Calculated properties

Bi$_{4}$S$_{7}$Sn (Cm, no. 8), -4.5% uniaxial strain along [100] by GLLB-SC → hole effective mass (harmonic mean over directions) 0.406 m_0
Co$_{3}$Ni$_{2}$Pt (P3m1, no. 156) by HSE → net magnetization 1.31 μB per atom
HfMoSi$_{4}$Ta$_{2}$ (Pmmm, no. 47) by r²SCAN → calculated electronic band gap 0.00 eV
AlO$_{4}$W (P2$_{1}$/c, no. 14) by GGA-PBEsol → calculated electronic band gap 0.00 eV
Mn$_{3}$S$_{4}$Sc (R$\bar{3}$m, no. 166) by optPBE-vdW → ΔE$_{f}$ -1.02 eV per atom
Co$_{2}$Ga$_{4}$Sc (R$\bar{3}$m, no. 166) by optPBE-vdW → V/N 15.1 Å^3/atom
AlB2-type B$_{2}$W by PET-OMat-S (machine-learned potential) (remark: without LO-TO splitting) → highest phonon wavenumber at q = 0 (without LO–TO splitting) 814 cm^-1
CaO$_{3}$Zr (R$\bar{3}$c, no. 167) by HSE → V/N 13.1 Å^3/atom [measured: CaO3Zr (Pm-3m): volume 12.99 Å³/atom (diffraction)]
EuI3 (P63/m) by GGA-PBEsol → ρ$_{calc}$ 5.958 g/cc, nearest-neighbor distance averaged over all atoms 3.196 Å, unit-cell parameter a 8.844 Å, c-axis lattice parameter 4.384 Å, mean I-site bond distance (CN = 11) 3.707 Å
CuHgInTe$_{3}$ (Cm, no. 8) by GGA-PBEsol → ΔE$_{f}$ -0.19 eV per atom
LaMnO$_{6}$Sb (P312, no. 149), at 9 GPa by r²SCAN → electron band mass 1.35 m_0
As$_{2}$Ga$_{5}$P$_{2}$Sb (R3m, no. 160) by PET-OMAD-S (machine-learned potential) → ΔE$_{f}$ -0.27 eV per atom
NiPdPtSi$_{3}$ (Pm, no. 6) by GGA-PBEsol → V/N 13.3 Å^3/atom
Ge$_{3}$O$_{6}$Sn (R3, no. 146) by SCAN → hole effective mass (harmonic mean over directions) 0.861 m_0
Co$_{2}$Ge$_{3}$ (C2/c, no. 15) by LDA (remark: doubtful: it includes the strain energy of another functional's geometry) → ΔE$_{f}$ -0.21 eV per atom
FeNiPt2 (P-1) by GGA-PBEsol (remark: without LO-TO splitting) → highest phonon wavenumber at q = 0 (without LO–TO splitting) 241 cm^-1
Al$_{10}$NbW (P312, no. 149) by GGA-PBEsol → lowest ω$_{opt}$(Γ) (< 0 if imaginary) 124.1 cm^-1
As$_{2}$In$_{3}$Sb (P$\bar{3}$m1, no. 164), +2.4% uniaxial strain along [0001] by HSE → density of states N(E) averaged over approximately E$_{F}$ ± 0.2 eV 0.354 states/eV per atom
BaPb2Te3 (P-3m1) by GLLB-SC → hole effective mass (harmonic mean over directions) 0.359 m_0
Al$_{3}$InSTe$_{5}$ (Cm, no. 8), at 3 GPa by rMS-RPBEl (remark: doubtful) → electron band mass 0.26 m_0
Co$_{2}$Sc$_{2}$Zr$_{3}$ (C2/m, no. 12), at 1.5 GPa by r²SCAN → longest Zr–neighbour distance in the first coordination sphere 2.764 Å, volumetric strain -1.524 %
IrNi$_{2}$Si$_{4}$V$_{2}$ (P3m1, no. 156), -1% uniaxial strain along [0001] by rMS-RPBEl → density of states N(E) averaged over approximately E$_{F}$ ± 0.2 eV 0.442 states/eV per atom, degree of spin polarisation around E$_{F}$ 21.51 %, largest single-site spin moment (m$_{max}$) 0.793 Bohr magnetons
Cd2MnPN4 (Amm2), on the lattice of Zn2MnPN4 by r²SCAN → Hill-averaged shear modulus G$_{H}$ 36.63 GPa, VRH Young's modulus 105.7 GPa, largest single-site spin moment (m$_{max}$) 3.198 Bohr magnetons, polycrystalline Poisson's ratio ν (Hill average) 0.443, polycrystalline longitudinal elastic wave velocity v$_{l}$ 7.084 km s⁻¹, polycrystalline shear wave velocity 2.266 km s⁻¹
Ga$_{3}$Hf$_{2}$Si (Fddd, no. 70) by GGA-PBEsol → V/N 17.2 Å^3/atom